* monoclinic AcBeF₆K (space group P2₁/m): DFT-HSE06 theoretical bandgap energy 9.16 eV
* monoclinic ordered Rb₂Mg₀.₅Cd₀.₅Sn (space group C2/m): DFT-HSE06 theoretical bandgap energy 0.53 eV
* orthorhombic CoH₄Y (space group Cmcm): DFT-HSE06 theoretical bandgap energy 1.17 eV
* monoclinic O₁₂P₄Ti (space group C2/c): DFT-HSE06 theoretical bandgap energy 4.19 eV
* C16H16N2O2 (space group P-1): DFT-HSE06 theoretical bandgap energy 3.41 eV
* monoclinic BrRhSe (space group P2₁/m): DFT-HSE06 theoretical bandgap energy 1.73 eV
* orthorhombic calcium stannate (space group Imma): DFT-HSE06 theoretical bandgap energy 3.97 eV [expt.: CaSnO3 (Pnma): optical gap 4.44 eV (at an unstated temperature)]
* C6H9Cl3O3 (space group P21): DFT-HSE06 theoretical bandgap energy 6.23 eV
* tetragonal Cl₅Cs₂OU (space group I4mm): DFT-HSE06 theoretical bandgap energy 3.71 eV
* monoclinic Ag₂PdSc₈ (space group C2/m): DFT-r2SCAN theoretical bandgap energy 0.00 eV
* monoclinic trimethylamine borane (space group P2₁/c): DFT-HSE06 theoretical bandgap energy 7.63 eV
* monoclinic Na₅Se₅U (space group C2/m): DFT-HSE06 theoretical bandgap energy 2.03 eV
* hexagonal CuS₂V (space group P6₃/mmc): DFT-HSE06 theoretical bandgap energy 0.61 eV
* monoclinic NbS₆V₂ (space group C2/m): DFT-HSE06 theoretical bandgap energy 0.00 eV
* monoclinic Cl₆Cs₂K₃Na (space group C2/m): DFT-HSE06 theoretical bandgap energy 6.25 eV
* tetragonal ordered Ag₃Ta₀.₅Nb₀.₅Te₄ (space group P4̄m2): DFT-HSE06 theoretical bandgap energy 1.69 eV
* orthorhombic P₂Ru₂Th (space group Pnma): DFT-r2SCAN theoretical bandgap energy 0.28 eV
* orthorhombic AgAuGa₂Sr (space group Imm2): DFT-r2SCAN theoretical bandgap energy 0.00 eV
* orthorhombic lanthanum borate (space group Ama2): DFT-r2SCAN theoretical bandgap energy 4.70 eV
* orthorhombic CoF₇MgNa₂ (space group Imma): r2SCAN+U theoretical bandgap energy 2.68 eV
* trigonal Ba₃Hf₂O₉Sc (space group P3̄m1): DFT-r2SCAN theoretical bandgap energy 0.00 eV
* monoclinic FeHfZn₁₁ (space group C2/m): DFT-r2SCAN theoretical bandgap energy 0.00 eV
* cubic AgF₆Fr₂Ho (space group Fm3̄m): DFT-HSE06 (remark: 4f levels left out) theoretical bandgap energy 5.13 eV
* rhombohedral CdF₃Na (space group R3c): DFT-HSE06 theoretical bandgap energy 5.59 eV
* tetragonal Ba₂S (space group P4/nmm): DFT-HSE06 theoretical bandgap energy 0.00 eV
* trigonal BaF₆SrZn (space group P3̄1c): DFT-r2SCAN theoretical bandgap energy 5.80 eV
* trigonal O₆SrTeTi (space group P3̄1c): DFT-HSE06 theoretical bandgap energy 4.38 eV
* tetragonal AgCaF₆Tl (space group P4₂nm): DFT-HSE06 theoretical bandgap energy 2.65 eV
* La2Pd15Ag2 (space group R-3m): DFT-r2SCAN theoretical bandgap energy 0.00 eV
* monoclinic Ba₂Ca₃Pd₄ (space group P2₁/c): DFT-r2SCAN theoretical bandgap energy 0.00 eV
* orthorhombic In₂O₅Sn (space group Cmcm): DFT-HSE06 theoretical bandgap energy 2.92 eV
* monoclinic AcO₈RbW₂ (space group C2/m): DFT-HSE06 theoretical bandgap energy 5.28 eV